## α-Sn (space group Fd-3m)
PBEsol results
remark: without LO-TO splitting
highest zone-center phonon: 180 cm⁻¹
lab value: Sn (diamond cubic (alpha-Sn), Fd-3m): highest zone-centre phonon 198 cm⁻¹ (film, 300 K, Raman spectroscopy)

## Ti3GeC2 (space group #194)
OFR2 results
remark: without LO-TO splitting
highest zone-center phonon: 672 cm⁻¹
lab value: highest zone-centre phonon 664 cm⁻¹ (highest Raman-active mode, A1g, Raman spectroscopy)

## hexagonal copper monosulfide
LDA results
remark: without LO-TO splitting
highest zone-center phonon: 456 cm⁻¹
lab value: CuS (hexagonal covellite, P63/mmc): highest zone-centre phonon 471 cm⁻¹ (film, Raman spectroscopy)

## chalcostibite copper antimony disulfide (space group #62)
MS2 results
remark: without LO-TO splitting
highest zone-center phonon: 338 cm⁻¹
lab value: CuSbS2 (chalcostibite, Pnma): highest zone-centre phonon 335 cm⁻¹ (film, Raman)

## GdFeO3 (space group Pnma)
r2SCAN0 results
remark: without LO-TO splitting
highest zone-center phonon: 699 cm⁻¹
lab value: highest zone-centre phonon 640.5 cm⁻¹ (powder, 80 K, Raman)

## rock-salt strontium oxide
HSE06+D3 results
remark: without LO-TO splitting
highest zone-center phonon: 230 cm⁻¹
lab value: highest zone-centre phonon 227 cm⁻¹ (infrared dielectric response)

## SbSeI (antimony selenoiodide) (space group #62)
PET-OMAD, harmonic, on a structure that the potential relaxed and DFT didn't results
remark: without LO-TO splitting
highest zone-center phonon: 200 cm⁻¹
lab value: SbSeI (Pnma): highest zone-centre phonon 206 cm⁻¹ (film, Raman scattering)

## rock-salt chromium nitride (space group #225)
B3LYP results
remark: without LO-TO splitting
highest zone-center phonon: 365 cm⁻¹
lab value: CrN (Fm-3m): highest zone-centre phonon 403 cm⁻¹ (film, 300 K, far-infrared ellipsometry)

## B1 lead telluride
BEEF-vdW results
remark: negative for an imaginary frequency, though too near zero to be told from a real one; without LO-TO splitting
highest zone-center phonon: -13 cm⁻¹
lab value: highest zone-centre phonon 31.46 cm⁻¹ (rocksalt, 296 K, inelastic neutron scattering)

## CdCl2 (cadmium chloride) (space group #166)
AM05 results
remark: it relaxed far from the starting structure; without LO-TO splitting
highest zone-center phonon: 218 cm⁻¹

## anti-ReO3 copper(I) nitride
r2SCAN+D4 results
remark: without LO-TO splitting
highest zone-center phonon: 680 cm⁻¹
lab value: Cu3N (cubic anti-ReO3, Pm-3m): highest zone-centre phonon 629.1 cm⁻¹ (film, FTIR reflectivity and transmissivity)

## KI (potassium iodide) (space group #225)
r2SCAN0 results
remark: without LO-TO splitting
highest zone-center phonon: 100 cm⁻¹
lab value: KI (Fm-3m): highest zone-centre phonon 101 cm⁻¹ (film, far-infrared transmission)

## spinel tricobalt tetroxide
rVV10 results
remark: without LO-TO splitting
highest zone-center phonon: 621 cm⁻¹
lab value: highest zone-centre phonon 691 cm⁻¹ (normal cubic spinel, Raman)

## rutile zinc fluoride (space group #136)
vdW-DF3-opt2 results
remark: without LO-TO splitting
highest zone-center phonon: 502 cm⁻¹
lab value: highest zone-centre phonon 522 cm⁻¹ (polarized Raman scattering at room temperature)

## CdO (space group Fm-3m)
vdW-DF2 results
remark: without LO-TO splitting
highest zone-center phonon: 210 cm⁻¹
lab value: highest zone-centre phonon 262 cm⁻¹ (rocksalt, infrared measurements)

## spinel ZnCr2S4 (space group Fd-3m)
optB86b-vdW results
remark: without LO-TO splitting
highest zone-center phonon: 382 cm⁻¹